DFT results

We ran MACE-MPA-0 (machine-learned potential) on Ba2 Ge1 O14 Si3 Zn4 (space group Pm, #6) and found that its formation energy per atom is -2.5 eV/atom.

When Au1 F6 Fe1 (space group P-1, #2) is calculated with LDA+U, the maximum site-projected spin moment is 4.146 μB.

When a neutral vacant Al site (Va<sub>Al</sub>) in Al2 As1 Ga2 P3 (space group C2, #5) (vs. pure elements, 32 atoms/cell) is calculated with r²SCAN (remark: doubtful: it includes the strain energy of another functional's geometry), the E<sub>f</sub> is 5.0 eV.

We ran r²SCAN on the (100) facet of Bi2 Mn1 Ti4 (space group I4/mcm, #140) (10.4 Å slab) and found that its density of states within about 0.2 eV of the Fermi energy is 0.509 states/eV per atom, its electron spin polarization in an energy window around E<sub>F</sub> is 28.51 % and its maximum site-projected spin moment is 1.427 μB.

When a La substitutional on Sr (La<sub>Sr</sub>) in B1 Li1 O3 Sr1 (space group P2<sub>1</sub>/c, #14) (site fraction 1/4) is calculated with r²SCAN, the unit-cell edge length a is 6.594 angstrom, the b-axis lattice constant is 6.637 angstrom, the cell length c is 7.669 angstrom, the average distance from the dopant site to its 7 nearest neighbors is 2.570 angstrom and the volume change per atom is 0.370 %.

We ran optB88-vdW on WN (space group I41md) and found that its density of states within about 0.4 eV of the Fermi energy is 0.419 states/eV per atom.

When a neutral vacant Te site (Va<sub>Te</sub>) in Cd1 Pb2 Se2 Te1 (space group Immm, #71) (vs. pure elements, 30 atoms/cell) is calculated with PET-MAD-S 1.6 (machine-learned potential), the E<sub>f</sub> is 2.3 eV.

We ran PET-OMat-S (machine-learned potential) on Co2 Mg1 V1 (space group P4/mmm, #123) and found that its G<sub>Hill</sub> is 65.38 GPa, its E<sub>VRH</sub> is 167.3 GPa, its second-order elastic constant C<sub>11</sub> is 212.4 GPa, its second-order elastic constant C<sub>12</sub> is 85.75 GPa, its second-order elastic constant C<sub>13</sub> is 93.22 GPa and its second-order elastic constant C<sub>33</sub> is 173.4 GPa.

We ran HSE12 on As substituting for Se (site 7 of 8) in Ta2WMoSe8 (space group P1) (1 in 16) (remark: doubtful: the cells may differ in a second way, such as a distortion that only some of them made, so their differences needn't come from the stated change) and found that its density of states within about 0.4 eV of the Fermi energy is 0.216 states/eV per atom.

When La4Co3PdGe4N4 (space group I-42m) is calculated with PBEsol, the formation energy per atom is -0.9 eV/atom.

When an As substitutional on vanadium (As<sub>V</sub>) in L10 VIr (site fraction 1/16) is calculated with AM05, the density of states within about 0.4 eV of the Fermi energy is 0.974 states/eV per atom.

We ran HSE06 on a Cd substitutional on Sn (Cd<sub>Sn</sub>) in α-PbO2-type SnO<sub>2</sub> (space group Pbcn, #60) (site fraction 1/8) and found that its calculated widest gap in the density of states around E<sub>F</sub> is 1.600 eV, its calculated energy gap between occupied and unoccupied states is 0.907 eV, its total spin moment per cell is 2 μB and its maximum site-projected spin moment is 0.345 μB. In experiments on SnO2 (Pbcn), the band gap is 3.74 eV (film, optical transmission).

We ran PBEsol on Cs3MnCl5 (space group I4/mcm) and found that its maximum site-projected spin moment is 4.205 μB.

When a free-standing 2D crystal of Ag2 Br6 Cr1 (space group R-3, #148) (1-layer-thick film) is calculated with MGGAC, the calculated E<sub>g</sub> is 0.0 eV.

When Mg6 S1 Se5 (space group P31m, #157) is calculated with SevenNet-0 (machine-learned potential), the formation energy per atom is -1.3 eV/atom.

When Ag9 Cu1 (space group Pmmm, #47) is calculated with PET-OMat-S (machine-learned potential), the bulk modulus K is 89 GPa.